Computed values

hybrid DFT (HSE06) predicts that tetragonal Cu2YGaSe4 [I-42m] has a theoretical smallest direct gap of 2.178 eV. hybrid DFT (HSE06) predicts that hexagonal Zr2N2Se [P63/mmc] (remark: without LO-TO splitting) has a top zone-centre optical mode of 667 1/cm. OFR2 predicts that monoclinic Ta2GeP [Pc] has a V/N of 17 A^3/atom. DFT (PBEsol) gives rhombohedral MnVF6 [R-3] a frequency of the lowest Γ-point optical mode (negative values denote imaginary frequencies) of 103.2 1/cm. hybrid DFT (HSE06) gives hexagonal K3P [P63/mmc] a V/N of 35 A^3/atom. rSCAN predicts that Sn3S5Te [P31m] (remark: doubtful) has a reciprocal of the direction-averaged inverse hole effective mass of 4.732 m0. PBE0 predicts that delafossite CuInO2 [R-3m] (+3.6% shear strain between [0001] and [1-100]) has a theoretical smallest direct gap of 3.396 eV, an E_strained − E_unstrained of 1.049 meV atom⁻¹ and a shear stress τ of 0.680 GPa. DFT (LDA) predicts that Sb3Ga2PAs4 [Imm2] (remark: doubtful: it includes the strain energy of another functional's geometry) has an E_f of 0.1 eV/atom. B1WC predicts that cubic CaAgAs [F-43m] has a V/N of 22 A^3/atom. As measured, CaAgAs (P-62m) has a volume of 21.32 Å³/atom (diffraction). vdW-DF2 gives KSrBi [F-43m] a ν (Hill average) of 0.264, a vL (polycrystal) of 2.835 km/s, a S-wave velocity of the polycrystalline material of 1.605 km/s and a Debye temperature from elastic constants of 147.0 K. MACE-MPA-0 (machine-learned potential) gives tetragonal HfAgGa2 [P4/mmm] a V/N of 18 A^3/atom. DFT (PBEsol) gives Mg2NiZn3 [R-3m] a V/N of 15 A^3/atom.